Simulation summary

* orthorhombic NaMnZrO4 (space group Imma): r2SCAN meta-GGA largest spin moment on one atom 3.750 μB
* monoclinic HfZrSi2 (space group P2_1/c): r2SCAN meta-GGA density of states within about 0.4 eV of the Fermi level 0.261 states/eV per atom
* tetragonal CdF2 (space group P4_2/mnm), (001) in-plane biaxial strain of -2.4%: DFT (PBE) volume 15.6 Å³/atom; vs experimental value: unstrained CdF2 (Fm-3m): volume = 13.03 Å³/atom (diffraction)
* tetragonal Mg2GeSiN4 (space group I-4), at 2.5 gigapascals: DFT (PBEsol) (remark: without LO-TO splitting) highest zone-center phonon frequency 819 cm-1
* rhombohedral SnPbGe2 (space group R3m), +1% strain along [0001], no Poisson relaxation: MACE-MPA-0 (machine-learned potential) energy relative to the unstrained cell 0.568 meV/atom, uniaxial stress, positive in tension 0.596 GPa
* orthorhombic SnGeTe2 (space group Pmn2_1), (010) in-plane biaxial strain of +0.8%: optB88-vdW volume 33.0 Å³/atom
* monoclinic CsYMg8 (space group C2/m): PET-OMat-S (machine-learned potential) formation energy 0.15 eV/atom
* trigonal ZrSiC2 (space group P3m1): DFT (PBEsol) lowest optical phonon at the zone centre (negative if imaginary) 19.54 cm⁻¹
* Au (space group Fm-3m): DFT (PBE) mean Fermi velocity 13.31 10⁵ m/s, shear modulus (Hill average) 19.81 GPa, Young's modulus (Hill average) 56.73 GPa, elastic constant C11 154.1 GPa, elastic constant C12 131.0 GPa, elastic constant C44 28.45 GPa; vs experimental value: shear modulus = 28.5 GPa (polycrystal, hard drawn), Young's modulus = 80 GPa, C11 = 192.5 GPa (fcc, single crystal, 300 K), C12 = 157 GPa (fcc), C44 = 42.4 GPa (single crystal, 300 K)
* monoclinic InGa4AlN6 (space group Cm), +2% strain along [100], no Poisson relaxation: DFT-LDA energy relative to the unstrained cell 4.630 meV/atom, uniaxial stress, positive in tension 6.572 GPa
* ZrTiSi2 (space group Pmn21), -3% uniaxial strain along [010]: r2SCAN meta-GGA lattice constant a 3.758 Å, lattice constant b 6.552 Å, lattice constant c 5.199 Å, density 5.066 g/cm³, mean distance to the nearest neighbour 2.537 Å, shortest distance from Ti to its first shell of neighbours 2.569 Å
* sphalerite ZnSe: DFT-LDA shear modulus (Hill average) 31.60 GPa, Young's modulus (Hill average) 82.72 GPa, elastic constant C11 98.29 GPa, elastic constant C12 59.13 GPa, elastic constant C44 43.55 GPa; vs experimental value: shear modulus = 29.1 GPa, Young's modulus = 70 GPa (polycrystal, CVD), C11 = 89.5 GPa (cubic, single crystal, 300 K, ultrasonic), C12 = 49.8 GPa (298 K), C44 = 39.84 GPa (zinc blende)
* Mo2S2SeTe (space group P3m1), +1.5% biaxial strain in the (0001) plane: PBE+D3(BJ) lowest optical phonon at the zone centre (negative if imaginary) 32.33 cm⁻¹
* Sn3S2Se4 (space group P3m1), +1.5% uniaxial strain along [1-100]: PBE+D3 computed band gap 0.60 eV
* trigonal Hg3SeTe2 (space group P3m1): DFT (PBEsol) bulk modulus 44 GPa
* orthorhombic CdNi2Nb2O9 (space group Cmc2_1): PBE+U net magnetic moment 0.14 μB/atom
* tetragonal In6GaP5As2 (space group I4mm): PET-OMAD-S (machine-learned potential) volume 20.9 Å³/atom
* cubic perovskite LaGaO3, at 4 gigapascals: PBEsol+SOC computed band gap 3.34 eV; vs experimental value: LaGaO3 (orthorhombic perovskite, Pnma) at ambient pressure: band gap = 4.4 eV
* tetragonal MgSn2ZnO4 (space group P4mm): rev-vdW-DF2 volume 17.6 Å³/atom
* tetragonal Lu5Ni2Sb (space group I4/mcm): DFT (PBE) largest spin moment on one atom 0.000 μB
* rock-salt LaBi: DFT (PBEsol) density 8.205 g/cm³, mean distance to the nearest neighbour 3.277 Å, lattice constant a 6.555 Å, mean distance from the Bi site to its 6 nearest neighbours 3.277 Å; vs experimental value: a = 6.58 Å (NaCl type)
* tetragonal CaPd2Si2 (space group I4/mmm), at the lattice parameters of YPd2Si2: DFT (PBE) mean distance to the nearest neighbour 2.564 Å, mean distance from the Ca site to its 16 nearest neighbours 3.206 Å
* rhombohedral MnCdTe2 (space group R3m), at the lattice parameters of MnHgTe2: DFT-LDA largest spin moment on one atom 4.707 μB
* HfPt3Se8, sheet, +2.4% biaxial strain in its plane: DFT (PBEsol) computed smallest direct gap 0.958 eV